Crystal; Symmetry; Theory; Result; observed
monoclinic Sn₃Ge₄Si₃; Cm; MACE-MPA-0 (machine-learned potential); "polycrystalline shear modulus in the Voigt-Reuss-Hill approximation 26.52 GPa; E_Hill 69.35 GPa; ν_H 0.308; calculated Vickers hardness (empirical relation) 4.004 GPa; polycrystalline P-wave velocity 4.493 km s⁻¹; polycrystalline transverse sound velocity 2.368 km s⁻¹"; -
diamond cubic silicon; Fd-3m; PBE; "polycrystalline shear modulus in the Voigt-Reuss-Hill approximation 62.22 GPa; E_Hill 151.4 GPa; C11 152.7 GPa; C12 57.02 GPa; C44 74.17 GPa"; shear modulus = 63.7 GPa (300 K), Young's modulus = 161 GPa (polycrystal), C11 = 165 GPa (diamond, single crystal), C12 = 65.2 GPa (single crystal, 300 K), C44 = 79.6 GPa (diamond, single crystal, pure)
Pb2CGe; P-4m2; PET-OMAD-S (machine-learned potential); "polycrystalline shear modulus in the Voigt-Reuss-Hill approximation 17.51 GPa; E_Hill 47.63 GPa; C11 80.14 GPa; C12 43.79 GPa; C13 48.33 GPa; C33 70.57 GPa"; -
Ni2PdCuSn4; P2/m; SevenNet-l3i5 (machine-learned potential); "polycrystalline shear modulus in the Voigt-Reuss-Hill approximation 20.05 GPa; E_Hill 56.25 GPa"; -
wurtzite SiGe; P6₃mc; PBE; "polycrystalline shear modulus in the Voigt-Reuss-Hill approximation 55.04 GPa; E_Hill 132.6 GPa; energy difference ΔE with respect to the P3m1 phase 11.75 meV atom⁻¹; ν_H 0.204; calculated Vickers hardness (empirical relation) 8.312 GPa"; -
α-quartz germanium oxide; P3₁21; rigid-ion Morse (force field); "polycrystalline shear modulus in the Voigt-Reuss-Hill approximation 21.46 GPa; E_Hill 36.71 GPa; C11 49.31 GPa; C12 -11.44 GPa; C13 -6.58 GPa; C33 36.44 GPa"; "C11 = 68.1 GPa (single crystal, Brillouin scattering), C12 = 22 GPa (single crystal, Brillouin scattering), C13 = 32 GPa (single crystal, Brillouin scattering), C33 = 118.8 GPa (single crystal, Brillouin scattering); GeO2 (amorphous, vitreous): Young's modulus = 43.3 GPa (298 K); GeO2 (rutile structure, P42/mnm): shear modulus = 150.8 GPa (298 K, isotropic average)"
trigonal copper zinc hafnium oxide Cu₂ZnHfO₄; P-3m1; MACE-MPA-0 (machine-learned potential); "polycrystalline shear modulus in the Voigt-Reuss-Hill approximation 17.58 GPa; E_Hill 50.63 GPa; C11 182.9 GPa; C12 90.39 GPa; C13 120.8 GPa; C33 299.6 GPa"; -
hexagonal La2O3; P-3m1; PBE; "polycrystalline shear modulus in the Voigt-Reuss-Hill approximation 36.79 GPa; E_Hill 99.66 GPa; C11 197.3 GPa; C12 118.5 GPa; C13 77.96 GPa"; -
Cd4Zn2S5Te; P3m1; PBE; "polycrystalline shear modulus in the Voigt-Reuss-Hill approximation 19.58 GPa; E_Hill 52.30 GPa; C11 83.45 GPa; C12 38.89 GPa; C13 34.45 GPa"; -
TiAl12; Im-3; SevenNet-0 (machine-learned potential); "polycrystalline shear modulus in the Voigt-Reuss-Hill approximation 21.42 GPa; E_Hill 58.84 GPa; C11 102.4 GPa; C12 64.89 GPa; C44 23.41 GPa; ν_H 0.373"; -
orthorhombic Fe-Co-Mn-Ni compound FeCoMnNi; Pmmm; MACE-MPA-0 (machine-learned potential); "polycrystalline shear modulus in the Voigt-Reuss-Hill approximation 85.64 GPa; E_Hill 215.8 GPa"; FeCoMnNi (Fm-3m): shear modulus = 77 GPa (polycrystal)
HgZnTe2; P-4m2; PBEsol+U; "polycrystalline shear modulus in the Voigt-Reuss-Hill approximation 18.21 GPa; E_Hill 48.28 GPa; C11 74.60 GPa; C12 25.06 GPa; C13 38.55 GPa"; -
tetragonal Sr₂Cs₂Cl₃Br₃; P-4m2; MACE-MPA-0 (machine-learned potential); "polycrystalline shear modulus in the Voigt-Reuss-Hill approximation 9.05 GPa; E_Hill 23.50 GPa; C11 45.01 GPa; C12 6.33 GPa; C13 6.47 GPa; C33 45.43 GPa"; -
tetragonal barium zirconium lead oxide Ba₂ZrPbO₆; P4/mmm; SevenNet-l3i5 (machine-learned potential); "polycrystalline shear modulus in the Voigt-Reuss-Hill approximation 73.28 GPa; E_Hill 184.2 GPa; C11 241.8 GPa; C12 69.80 GPa; C13 69.66 GPa; C33 234.2 GPa"; -
orthorhombic Fe-Co-Ni compound Fe₂Co₃Ni₃; Pmc2₁; EAM (force field); "polycrystalline shear modulus in the Voigt-Reuss-Hill approximation 60.58 GPa; E_Hill 161.4 GPa; ν_H 0.332; polycrystalline P-wave velocity 5.285 km s⁻¹; polycrystalline transverse sound velocity 2.650 km s⁻¹; elastic Debye temperature θ_D 395.8 K"; -
FeCoNi2; Pmm2; MEAM (force field); "polycrystalline shear modulus in the Voigt-Reuss-Hill approximation 92.11 GPa; E_Hill 239.3 GPa"; -
monoclinic lead silicide Pb₂Si₃; C2/m; PET-OMat-S (machine-learned potential); "polycrystalline shear modulus in the Voigt-Reuss-Hill approximation 24.60 GPa; E_Hill 63.30 GPa; ν_H 0.286; polycrystalline P-wave velocity 3.709 km s⁻¹; polycrystalline transverse sound velocity 2.029 km s⁻¹; elastic Debye temperature θ_D 222.6 K"; -
GaIn3O6; R-3; PBE; "polycrystalline shear modulus in the Voigt-Reuss-Hill approximation 59.98 GPa; E_Hill 154.8 GPa; C11 258.3 GPa; C12 113.2 GPa; C13 63.64 GPa"; -
cubic Al₄P₃N; P-43m; PET-OMAD-S (machine-learned potential); "polycrystalline shear modulus in the Voigt-Reuss-Hill approximation 51.97 GPa; E_Hill 133.2 GPa; C11 149.0 GPa; C12 77.70 GPa; C44 66.91 GPa"; -
orthorhombic tantalum niobium carbide TaNb₂C₃; Immm; PET-MAD-S 1.6 (machine-learned potential); "polycrystalline shear modulus in the Voigt-Reuss-Hill approximation 123.8 GPa; E_Hill 315.1 GPa; ν_H 0.272; polycrystalline P-wave velocity 6.323 km s⁻¹; polycrystalline transverse sound velocity 3.539 km s⁻¹; elastic Debye temperature θ_D 523.0 K"; -
B2 rubidium iodide; -; PET-OMAD-S (machine-learned potential); "polycrystalline shear modulus in the Voigt-Reuss-Hill approximation 7.09 GPa; E_Hill 18.02 GPa; C11 27.74 GPa; C12 5.70 GPa; C44 5.24 GPa; ν_H 0.270"; "RbI (Fm-3m): shear modulus = 5.03 GPa, Young's modulus = 13 GPa (polycrystal, 298 K); RbI (rock salt, Fm-3m): Poisson's ratio = 0.304 (295 K, Hill average of measured single-crystal constants, ultrasonic pulse)"
anti-Ruddlesden–Popper Ba4As2O; I4/mmm; PBEsol; "polycrystalline shear modulus in the Voigt-Reuss-Hill approximation 23.20 GPa; E_Hill 59.01 GPa; C11 91.42 GPa; C12 17.97 GPa; C13 22.90 GPa"; -
Pt; Fm-3m; EAM (force field); "polycrystalline shear modulus in the Voigt-Reuss-Hill approximation 62.15 GPa; E_Hill 173.6 GPa; C11 341.9 GPa; C12 250.1 GPa; C44 76.12 GPa"; shear modulus = 61 GPa (fcc), Young's modulus = 173 GPa (fcc, 293 K), C11 = 347 GPa (cubic, single crystal, 298 K), C12 = 254 GPa (fcc), C44 = 76.5 GPa (single crystal, 300 K)
wurtzite gallium(III) arsenide; -; GFN1-xTB (tight binding); "polycrystalline shear modulus in the Voigt-Reuss-Hill approximation 28.91 GPa; E_Hill 73.68 GPa; C11 96.62 GPa; C12 36.66 GPa; C13 26.49 GPa; C33 117.3 GPa"; GaAs (F-43m): shear modulus = 46.6 GPa, Young's modulus = 117 GPa